Computed values

Within r2SCAN meta-GGA, the (51-2) surface of Nb5Mo5Si6 (space group Cm) is found to have an E_surf of 2.54 J/m^2.

ScTiN2 (space group No. 166) was studied in r2SCAN meta-GGA, where its shear modulus equals 187 GPa and its E equals 449 GPa.

Within GGA-PBEsol, Zr6CoAs2 (space group No. 189) is found to have a magnetic moment of 0.00 μB per atom.

Sr2PaO4 (space group No. 55) was studied in HSE06 hybrid DFT, where its calculated band gap equals 1.16 eV.

Within r²SCAN+rVV10, the (21-31) surface of ThRu3Si2 (space group P6/mmm) is found to have a work function φ of 4.39 eV.

The Cr_Sn defect in ordered BeSn0.5Ge0.5As2 (space group No. 82) was studied in r²SCAN, against HSE06's band edges, where its acceptor ionization energy ΔE_A from the valence band edge equals 0.60 eV and its trap depth of the deepest defect level, relative to the nearest band edge equals 0.60 eV.

The (211) surface of CsCl-type IrAl was studied in r2SCAN meta-GGA, where its E_surf equals 2.35 J/m^2.

Zn11BeW12O48 (space group No. 5) was studied in r²SCANh, where its calculated E_g^SOC equals 4.22 eV, its mass density equals 7.89 g cm⁻³ and its energy relative to competing phases equals 19 meV per atom.

Within HSE06 hybrid DFT, Sr2MgTeO6 (space group No. 12) is found to have a calculated direct band gap of 4.64 eV.

Within r²SCAN0, β-distrontium silicate is found to have a calculated band gap of 7.62 eV.

Within r²SCAN+rVV10, the Vac_Se[0] defect in CsLuCdSe3 (space group No. 63) is found to have a change in net magnetic moment per vacancy of 0.00 Bohr magnetons.

Within r2SCAN meta-GGA, Y5Sb4S (space group No. 87) (remark: 100% if the elements aren't told apart) is found to have a Wulff area ratio A_{hkl}/A_total for the dominant form of 66 %.

Within r2SCAN meta-GGA, Ba3InRu2O9 (space group P63/mmc) is found to have a magnetic moment of 0.00 μB per atom.

BaZnOS (barium zinc oxysulfide) (space group No. 63) was studied in r²SCAN+rVV10, where its bulk modulus equals 71 GPa.

Within r2SCAN meta-GGA, the (20-21) surface of LaRh3Ga2 (space group No. 191) is found to have a work function φ of 4.02 eV.

Within r2SCAN meta-GGA, the (01-12) surface of Mg2Ni3Si Laves phase is found to have a r2SCAN molecular adsorption energy of H2S of -0.91 eV.

Within r2SCAN meta-GGA, Cu2BeGeTe4 (space group No. 82) is found to have a high-frequency dielectric constant ε_∞ (r2SCAN) of 14.04.

K2SnSe3 (space group Cmce) was studied in r2SCAN meta-GGA, where its high-frequency dielectric constant ε_∞ (r2SCAN) equals 5.08.

Na2MgTe2 (space group No. 72) was studied in r2SCAN meta-GGA, where its mass density equals 3.46 g cm⁻³, its energy relative to competing phases equals 17 meV per atom and its cohesion energy equals 2.77 eV per atom.

Within the study of doping limits (r²SCAN+rVV10, against HSE06's band edges), Cu2ZnSiS4 (space group Pc) is found to have an n-type dopability limit below the conduction-band minimum (CBM) of 1.706 eV and a p-type Fermi level limit above E_v of 0.29 eV.

Within r²SCAN (on a learned potential's structures, which DFT didn't relax again where its forces were small, with any size correction from that potential's own relaxations), Al2GeO5 (space group No. 63) is found to have an interstitial Cu migration barrier along the lowest-energy path of 1.214 eV.

Y7HgZr8N16 (space group No. 2) was studied in GGA-PBEsol, where its bulk modulus equals 212 GPa.

The (112) surface of Cu4MnTe4 (space group I-42m) was studied in r2SCAN meta-GGA, where its r²SCAN adsorption energy of H2O equals -0.15 eV, its r²SCAN adsorption energy of NH3 equals -0.38 eV and its E_ads(H2O) − E_ads(NH3) (r2SCAN) equals 0.227 eV.

Within r²SCAN+U+rVV10, LaNi2SbO6 (space group No. 2) is found to have a shear modulus of 70 GPa and an E of 178 GPa.

Within r²SCAN+rVV10, the (110) surface of NaTiO(AsO4) (space group No. 14) is found to have an E_surf of 0.90 J/m^2.

ScGaO3 (space group No. 161) was studied in HSE06 hybrid DFT, where its calculated direct band gap equals 5.75 eV and its calculated E_g^SOC equals 5.72 eV.

RbLiSe (space group No. 129) was studied in r²SCAN+rVV10, where its mass density equals 3.65 g cm⁻³, its energy relative to competing phases equals -52 meV per atom and its cohesion energy equals 3.11 eV per atom.

Sr3Sn4Sb (space group No. 36) was studied in r²SCAN+rVV10, where its calculated band gap equals 0.00 eV.

TiNb2C2 (space group No. 166) was studied in r2SCAN meta-GGA, where its formation enthalpy equals -0.77 eV per atom.

YHf2N3 (space group No. 164) was studied in r²SCAN+rVV10, where its magnetic moment equals 0.00 μB per atom.

La3Ni3Sn (space group No. 63) was studied in r2SCAN meta-GGA, where its mean E_vac for a set of vacancies equals 1.26 eV.

SnI4 (tin tetraiodide) (space group No. 14) was studied in DD-RSH-CAM with spin-orbit coupling, where its calculated band gap equals 3.28 eV. Experimentally, SnI4 (Pa-3) has an optical gap of 2.6 eV (film, UV-vis absorption).